DFT results

Crystal & Space group & System & Theory & Remark & Result & measured \\
\hline
Ge2Bi2Te5 & Cm & - & DFT-PBEsol & - & atomic volume 31.2 A^3/atom & - \\
galena (lead sulphide) & - & (001) facet, 14.8-Å-thick slab & DFT-PBE & - & electron affinity 3.47 eV & PbS (Fm-3m): electron affinity = 4.6 eV (300 K) \\
ordered Cd0.25Zn0.75O & P3m1, no. 156 & (11-20) facet, 4.9-Å-thick slab & PBE+D3(BJ) & - & electron affinity 4.52 eV & - \\
calcium digermanide & P63mc, no. 186 & (11-20) facet, 8.0-Å-thick slab & DFT-PBEsol & - & calculated VBM–CBM gap 0.39 eV & - \\
Mg2STe & Cm & Bi substituting for Te, under +2.4% of biaxial strain in the (11-20) plane (on the ordered crystal's own axes), 1 in 8 & DFT-PBE & - & calculated largest gap near E_F 0.263 eV & - \\
ordered TaWGe0.5Si3.5 & Cm, no. 8 & arsenic-for-germanium substitution (AsGe), site fraction 1/4 & DFT-PBE & doubtful: it includes the strain energy of another functional's geometry & energy of substitution -0.22 eV & - \\
KLiAgI3 & Pmm2, no. 25 & neutral potassium on the silver site (KAg), 24-atom host supercell, chemical potentials taken from the elemental phases & SevenNet-l3i5+D3(BJ) (machine-learned potential) & - & defect formation energy -2.05 eV & - \\
zinc-blende gallium(III) phosphide & F-43m, no. 216 & (110) facet, 5.8-Å-thick slab & HSE06@PBE & - & electron affinity 4.82 eV & electron affinity = 3.74 eV ((110) face, photoemission ionisation energy less the band gap) \\